Calculated properties

Task: estimate the r²SCAN result for Er3Al2 (P4_2/mnm, no. 136).
Answer: atomic volume 25 Å3/atom

Q: What does r²SCAN give for Cr2CoNi9 (P4/mmm, no. 123)?
A: The atomic volume is 11 Å3/atom.

Task: estimate the r²SCAN result for AuGa (Pnma, no. 62).
Answer: atomic volume 18 Å3/atom
In experiments on it, the volume is 17.14 Å³/atom (diffraction).

Q: What does r2SCAN+rVV10 give for K2TeCl4 (I4/mmm, no. 139)?
A: The atomic volume is 30 Å3/atom.

Q: What does r2SCAN+rVV10 give for Cm4Po3S4 (C2/m, no. 12)?
A: The atomic volume is 30 Å3/atom.

Task: estimate the r²SCAN result for CaPaAsO2 (I4mm, no. 107).
Answer: atomic volume 18 Å3/atom

Task: estimate the r²SCAN result for Na3AgHf2Se6 (C2/m, no. 12).
Answer: atomic volume 23 Å3/atom

Task: estimate the r²SCAN result for ScInWO6 (P-31c, no. 163).
Answer: atomic volume 12 Å3/atom

Task: estimate the r²SCAN result for AgZn (Cm, no. 8).
Answer: atomic volume 16 Å3/atom
In the lab, AgZn (Pm-3m) shows a volume of 15.72 Å³/atom (diffraction).

Task: estimate the r²SCAN result for Y2NiAu3 (Pmm2).
Answer: atomic volume 21 Å3/atom

Q: What does r2SCAN+rVV10 give for FrRaP (Pnma)?
A: The atomic volume is 41 Å3/atom.

Task: estimate the r²SCAN result for Ca2PtZn (P21/m).
Answer: atomic volume 24 Å3/atom

Task: estimate the r²SCAN result for YMgAu6 (C2/m, no. 12).
Answer: atomic volume 19 Å3/atom

Task: estimate the r²SCAN result for LaMg7 (P-6m2, no. 187).
Answer: atomic volume 26 Å3/atom

Q: What does r2SCAN+U give for SrMn3O(PO4)3 (P21/m)?
A: The atomic volume is 12 Å3/atom.

Q: What does r2SCAN+U give for RaY2Mn2O7 (I4/mmm)?
A: The atomic volume is 13 Å3/atom.

Task: estimate the r2SCAN+rVV10 result for K4Y3ThS8 (R-3m, no. 166).
Answer: atomic volume 26 Å3/atom

Task: estimate the r²SCAN result for La3Pt2Zn9 (Immm, no. 71).
Answer: atomic volume 19 Å3/atom

Task: estimate the r²SCAN result for Sc2V3Ge4 (Pnma, no. 62).
Answer: atomic volume 16 Å3/atom

Task: estimate the r2SCAN+rVV10 result for MnTe5 (Cmmm, no. 65).
Answer: atomic volume 31 Å3/atom

Q: What does r2SCAN+U give for YCr4Cm3O12 (Pm, no. 6)?
A: The atomic volume is 11 Å3/atom.

Q: What does r2SCAN+rVV10 give for La2BeSb4 (P-4m2, no. 115)?
A: The atomic volume is 27 Å3/atom.

Q: What does r2SCAN+rVV10 give for Rb2TaSCl5 (I4mm)?
A: The atomic volume is 27 Å3/atom.

Q: What does r²SCAN give for La2PtAuAl6 (P4mm, no. 99)?
A: The atomic volume is 21 Å3/atom.